Computed values

[DFT-PBEsol] tantalum phosphide (TaP) (P63/mmc, #194): lowest optical phonon frequency at Γ (imaginary shown as negative) = 148.8 1/cm
[DFT-PBE] wurtzite cadmium selenide (P63mc, #186), +2% [0001] uniaxial strain: volume per atom = 30.2 Å³/atom; vs experimental value: unstrained CdSe (P63mc): volume 28.05 Å³/atom (diffraction)
[DFT-PBE] BaCo2CN (Fmmm), -1.5% biaxial strain in the (001) plane: volume per atom = 17.0 Å³/atom
[MACE-MPA-0 (machine-learned potential)] BaPd2PSb (P4mm, #99), (001)-plane biaxial strain: -2%: volume per atom = 23.5 Å³/atom
[RPBE] Nb3V3Sn2 (R32, #155), (0001)-plane biaxial strain: -0.8%: mean density of states in a window of roughly ±0.2 eV centred on EF = 1.385 states/eV per atom
[DFT (r2SCAN)] cubic cobalt hexafluorozirconate (Fm-3m, #225), (110)-plane biaxial strain: +2%: theoretical density = 3.306 g/cm3, average nearest-neighbour interatomic distance = 2.002 Å, longest Zr–neighbour distance in the first coordination sphere = 2.023 Å, lattice strain Δd/d0 of the (110) planes = -2.075 %
[RPBE+D3] Ga4TeSe2S (P3m1, #156): volume per atom = 26.1 Å³/atom
[rigid-ion Morse (force field)] Sr2TiSnO6 (I4/m, #87), (001)-plane biaxial strain: -1.2% (remark: doubtful): elastic strain energy = 3.069 meV atom⁻¹, avg. in-plane stress (+ = tension) = -3.195 GPa
[DFT-PBE] SnSi7 (P-43m, #215): heat of formation = 0.08 eV atom⁻¹
[DFT (LDA)] WMoN2Br2 (P-6m2, #187): mean density of states in a window of roughly ±0.2 eV centred on EF = 0.688 states/eV per atom
[r²SCAN+rVV10] cubic perovskite lead zirconium oxide: heat of formation = -2.71 eV atom⁻¹
[GW (G0W0 from PBE)] BaCaTi2O6 (P4mm, #99), (001)-plane biaxial strain: +1.5%: calculated direct band gap = 3.901 eV
[DFT (r2SCAN)] cubic perovskite yttrium orthoaluminate (Pm-3m, #221): calculated direct band gap = 4.039 eV
[LAK] Cr4S3Se3 (R3, #146), +0.8% [0001] uniaxial strain: calculated E_gap = 0.56 eV
[PET-OMAD-S (machine-learned potential)] CdHg3STe3 (Pmm2, #25), [100] axis strained by +2.25%, remaining dimensions unchanged: lowest optical phonon frequency at Γ (imaginary shown as negative) = 17.55 1/cm
[rev-vdW-DF2] L12 Pd3Sn, -0.5% [111] uniaxial strain: volume per atom = 16.1 Å³/atom; vs experimental value: unstrained Pd3Sn (Pm-3m): volume 15.61 Å³/atom (diffraction)
[DFT-PBEsol] α-iron: volume per atom = 11.0 Å³/atom; vs experimental value: volume 11.70 Å³/atom (8 K, diffraction)
[DFT-PBEsol] ScInN2 (R-3m): average electron effective mass = 0.71 m_0
[PET-MAD-S 1.6 (machine-learned potential)] HfTiVN3 (P3m1, #156): heat of formation = -1.70 eV atom⁻¹
[DFT-PBEsol] Cd2MnSeTe2 (Imm2, #44), (001)-plane biaxial strain: -3%: longest Mn–neighbour distance in the first coordination sphere = 2.684 Å, lattice strain Δd/d0 of the (001) planes = 4.381 %
[PET-OMAD-S (machine-learned potential)] NaMgVO4 (Cmcm), +2% uniaxial strain along [001]: volume per atom = 12.0 Å³/atom
[DFT-PBE] B20 cobalt monosilicide (P213, #198) (remark: doubtful): C12 = 145.5 GPa, VRH Poisson's ratio = 0.274, longitudinal acoustic velocity (polycrystalline average) = 7.516 km s⁻¹; vs experimental value: C12 133.2 GPa (single crystal, 6.5 K, sound velocities)
[SevenNet-l3i5 (machine-learned potential)] CuTa3O8 (Pmmn, #59): volume per atom = 13.7 Å³/atom
[DFT-PBEsol] RuNiSi4 (R-3m, #166), under 9 GPa pressure: mean density of states in a window of roughly ±0.2 eV centred on EF = 0.323 states/eV per atom
[PBE0@PBE] Ag4ClI3 (P3m1, #156), -1% [11-20] uniaxial strain: calculated direct band gap = 2.802 eV
[MACE-MPA-0 (machine-learned potential)] ScInSnSiO7 (P1, #1): shear modulus (VRH average) = 41.51 GPa, polycrystalline Young's modulus (Hill) = 110.1 GPa, VRH Poisson's ratio = 0.326, longitudinal acoustic velocity (polycrystalline average) = 5.855 km s⁻¹, vt (polycrystal) = 2.976 km s⁻¹, Debye characteristic temperature from elastic data = 417.2 K
[AM05+U] MgZn5O6 (R3, #146): average electron effective mass = 0.22 m_0
[DFT-PBE] InSbSeTe2, two-dimensional (2D) nanosheet, +1% in-plane biaxial strain (remark: doubtful): CBM depth below vacuum = 4.86 eV
[RPBE] TiNbCo4Al2 (Pmm2, #25), -2% [001] uniaxial strain: mean density of states in a window of roughly ±0.2 eV centred on EF = 0.900 states/eV per atom
[DFT-PBE] CdZn4Se5 (I-4m2, #119), (001)-plane biaxial strain: -1.2%: average electron effective mass = 0.08 m_0
[GLLB-SC] Cd4S3Se (Cm, #8), under 4 GPa pressure: calculated E_gap = 2.13 eV
[PET-OMat-S (machine-learned potential)] Pd2TiNiGe2 (P-6m2): volume per atom = 14.8 Å³/atom